Computed values

Crystal	Symmetry	Case	Method	Remark	Result	measured
rhombohedral Al₅N₂P₂Sb	No. 160	-	DFT (PBEsol)	without LO-TO splitting	highest optical phonon frequency at Γ 696 1/cm	-
monoclinic Sr₂AgSn₃	No. 8	-	DFT (PBEsol)	-	electrical resistivity at 300 K 142.7 μΩ cm	-
monoclinic ordered Zr₀.₅Ti₀.₅Se₃	No. 6	-	r2SCAN+D3(BJ)	-	ΔHf -1.10 eV per atom	-
tetragonal RbK₃Na₄S₄	No. 107	[100], [001] shear strain component = +3.6%	hybrid DFT (HSE06)	-	calculated smallest direct gap 3.521 eV	-
tetragonal Sr₂ScTaO₆	No. 87	-	DFT (PBEsol)	-	average volume per atom 12.9 Å^3/atom	-
tetragonal Co₂PtNiSi₂	No. 115	-	DFT (PBEsol)	-	DOS within ~0.4 eV of EF 0.657 states/eV per atom	-
rhombohedral ZnSnF₆ (zinc hexafluorostannate)	No. 148	-	DFT (r2SCAN)	doubtful: two programs disagree under PBEsol	lattice parameter a 5.139 angstrom	a = 5.216, c = 13.801 Å (diffraction)
cubic Hf₃SnO₈	No. 215	-	r2SCAN+SOC	-	average volume per atom 11.0 Å^3/atom	-
orthorhombic Hf₃CO₂	No. 71	+1% equibiaxial strain in (001)	mBEEF	-	DOS within ~0.2 eV of EF 0.301 states/eV per atom	-
orthorhombic ScSeCl	No. 59	-	SevenNet-l3i5+D3(BJ) (machine-learned potential)	-	ΔHf -1.95 eV per atom	-
monoclinic SrNb₂O₆ (strontium metaniobate)	No. 12	-	SevenNet-0 (machine-learned potential)	-	bulk modulus 77 GPa	-
orthorhombic LaYCu₂Al₆	No. 38	at the lattice parameters of LaYCu₂In₆	hybrid DFT (HSE06)	-	calculated band gap 0.00 eV	-